Simulation summary

Q: What does r²SCAN give for PdCs₂Cl₄ (space group #123)?
A: The density is 3.24 g/cm3, the energy relative to the most stable decomposition products is -45 meV per atom and the cohesive energy is 3.18 eV/atom.
When PdCs2Cl4 (P4/mmm) is measured, the density is 3.39 g/cm³ (tetragonal).

Q: What does r2SCAN+rVV10 give for Li₁₃Sb₃Te₂ (space group #12)?
A: The total magnetic moment per atom is 0.00 μ_B/atom.

Task: estimate the r²SCAN result for Na2FeOsO6 (space group P21/c).
Answer: maximum magnetic moment on an individual atom 3.77 μ_B, saturation magnetization 0.43 T, magnitude of the spin polarisation P at the Fermi energy 100 % and energy gain of the FM state over the most stable alternative spin configuration 22 meV per magnetic atom

Q: What does GGA-PBE give for MoTiN₂ (space group #166)?
A: The density is 7.25 g/cm3, the energy relative to the most stable decomposition products is 136 meV per atom, the cohesive energy is 6.46 eV/atom and the Fermi-level density of states is 0.56 per eV per atom.

Task: estimate the HSE result for ZrCaLi₂O₄ (space group #119).
Answer: calculated VBM–CBM gap 5.08 eV

Q: What does r2SCAN+rVV10 give for NbSeCl (space group P21/m)?
A: The enthalpy of formation is -1.30 eV/atom.

Q: What does r2SCAN+rVV10 give for CuRbCsSb (space group #40)?
A: The density is 4.49 g/cm3, the energy relative to the most stable decomposition products is 52 meV per atom and the cohesive energy is 2.52 eV/atom.

Task: estimate the r²SCAN result for alpha-MnSe (space group Fm-3m).
Answer: density 5.58 g/cm3, energy relative to the most stable decomposition products 40 meV per atom and cohesive energy 3.78 eV/atom
When it is measured, the density is 5.55 g/cm³ (288 K) and the cohesive energy is 697.5 kJ/mol, or 3.615 eV per atom (α, 298 K, mass spectrometry).

Task: estimate the GGA-PBE result for Rh₃ScB₂ (space group #191).
Answer: enthalpy of formation -0.66 eV/atom

Q: What does r²SCAN give for Ni₆Mn₃Ge₄ (space group #191)?
A: The enthalpy of formation is -0.12 eV/atom.

Q: What does r2SCAN+U give for MnPF₇ (space group #74)?
A: The enthalpy of formation is -2.85 eV/atom.

Task: estimate the r²SCAN result for UAsN (space group #129).
Answer: maximum magnetic moment on an individual atom 0.57 μ_B, saturation magnetization 0.00 T, magnitude of the spin polarisation P at the Fermi energy 0.0 % and energy gain of the FM state over the most stable alternative spin configuration -17 meV per magnetic atom

Q: What does r²SCAN give for Fe₂CuTlS₄ (space group #8)?
A: The enthalpy of formation is -0.50 eV/atom.

Q: What does PBE against the same mixture give for Ta₄TiN₅ (space group #194) (compare: mixture)?
A: The formation energy from competing phases (GGA-PBE) is 46 meV per atom.

Q: What does r²SCAN give for OsSc₆Te₂ (space group #189)?
A: The total magnetic moment per atom is 0.00 μ_B/atom.

Task: estimate the r2SCAN+U+rVV10 result for MoSnCl₆ (space group #3).
Answer: mean atomic volume 27.1 A^3/atom

Q: What does r²SCAN give for Li₅NaO₃ (space group #38)?
A: The density is 2.22 g/cm3, the energy relative to the most stable decomposition products is 34 meV per atom and the cohesive energy is 3.79 eV/atom.

Task: estimate the r²SCAN result for PaRuSb (space group Pnma).
Answer: total magnetic moment per atom 0.00 μ_B/atom

Task: estimate the r²SCAN result for Al₃Mo₂ErSi (space group #42).
Answer: density 6.75 g/cm3 and Fermi-level density of states 0.396 per eV per atom

Task: estimate the HSE result for CsTlSr2Cl6 (space group I4/mmm).
Answer: calculated min. direct gap 4.68 eV

Task: estimate the r2SCAN+U result for Mo₂FeTlO₈ (space group #164) (remark: the magnetic order is undecided).
Answer: total magnetic moment per atom 0.00 μ_B/atom

Q: What does r²SCAN give for SrCrMoO7 (space group Aem2)?
A: The enthalpy of formation is -2.32 eV/atom.

Q: What does r²SCAN give for Co₃HfB₂ (space group #166)?
A: The enthalpy of formation is -0.50 eV/atom.

Q: What does GGA-PBE give for TiO₂ (space group #214)?
A: The enthalpy of formation is -2.87 eV/atom.
Measurements on TiO2 (P42/mnm) find a formation enthalpy of -943.9 kJ/mol, or -3.261 eV/atom (298 K, CODATA review of thermochemical data).

Q: What does PBE0 give for Sr₂BaF₆ (space group #164)?
A: The calculated VBM–CBM gap is 9.55 eV.

Q: What does r²SCAN give for MoB₃P₅ (space group #156)?
A: The mean atomic volume is 13.2 A^3/atom.

Task: estimate the the learned potential PET-MAD, at its own relaxed structure and not DFT's result for Na2PbGe2O7 (space group P-1).
Answer: equilibrium volume predicted by a machine-learned interatomic potential 13.43 A^3/atom, formation energy ΔEf with structures relaxed and evaluated by a machine-learned interatomic potential -1.673 eV/atom and MLIP energy above competing phases (MLIP-relaxed structures) 12 meV per atom

Q: What does r2SCAN+rVV10 give for Sb2Se2S (space group Pnma)?
A: The total magnetic moment per atom is 0.00 μ_B/atom.

Q: What does HSE06+D3 give for demicheleite-(Cl) (BiSCl) (space group Pnma)?
A: The total magnetic moment per atom is 0.00 μ_B/atom.

Q: What does r2SCAN+rVV10 give for AgGaSi2As4 (space group I-4)?
A: The enthalpy of formation is -0.12 eV/atom.

Task: estimate the r²SCAN result for Fe₃CuS₅ (space group #4).
Answer: density 3.61 g/cm3, energy relative to the most stable decomposition products 38 meV per atom and cohesive energy 4.13 eV/atom

Task: estimate the r2SCAN+U result for Ti₄Fe₃CuO₁₂ (space group #204).
Answer: maximum magnetic moment on an individual atom 3.87 μ_B, saturation magnetization 0.00 T and energy gain of the FM state over the most stable alternative spin configuration -12 meV per magnetic atom